{"compound": "WMoO4", "space_group": "P-6m2", "system": "uniaxial [1-100] strain of +0.5%", "method": "DFT-HSE06", "computed direct gap Eg,dir [eV]": 2.037}
{"compound": "SiC4", "space_group": "R3m", "system": "-2% equibiaxial strain in (0001)", "method": "DFT (LDA)", "computed direct gap Eg,dir [eV]": 2.267}
{"compound": "Ga2PN", "space_group": "P-4m2", "method": "HSE06+D3(BJ)-ATM", "computed direct gap Eg,dir [eV]": 0.315}
{"compound": "SrCaTi2O6", "space_group": "Cmcm", "method": "LAK", "computed direct gap Eg,dir [eV]": 2.603}
{"compound": "InBr", "space_group": "Cmcm", "observed": "smallest direct gap = 2.33 eV (2 K, polarised reflection)", "method": "GW (G0W0 from PBE)", "computed direct gap Eg,dir [eV]": 1.693}
{"compound": "Ba3ZrSn2O9", "space_group": "P4/mmm", "method": "HSE06@PBE", "computed direct gap Eg,dir [eV]": 3.554}
{"compound": "wurtzite MgO", "space_group": "P63mc", "system": "on the lattice of ZnO", "observed": "unstrained MgO (Fm-3m): band gap = 7.8 eV (direct)", "method": "PBEsol+U", "computed direct gap Eg,dir [eV]": 3.913}
{"compound": "perovskite KZnF3", "space_group": "Pm-3m", "system": "-1% uniaxial strain along [001]", "method": "HSE06@PBE", "computed direct gap Eg,dir [eV]": 7.863}
{"compound": "InGa2Al3As6", "space_group": "Cm", "system": "-0.5% equibiaxial strain in (001)", "method": "HSE06@PBE", "computed direct gap Eg,dir [eV]": 1.399}
{"compound": "ZrO2", "space_group": "P42/nmc", "system": "-1% biaxial strain in the (001) plane", "observed": "ZrO2 (tetragonal, P42/nmc): smallest direct gap = 5.87 eV (film, nanostructure, 5 nm layers in Al2O3 nanolaminate, Al2O3 absorption subtracted, optical transmission and reflection)", "method": "DFT-PBE", "computed direct gap Eg,dir [eV]": 4.183}
{"compound": "Rb2Se5", "space_group": "P212121", "method": "HSE06@PBE", "computed direct gap Eg,dir [eV]": 1.875}
{"compound": "MgZnPI", "space_group": "P3m1", "system": "at 8 GPa", "method": "HSE06@PBE", "computed direct gap Eg,dir [eV]": 2.122}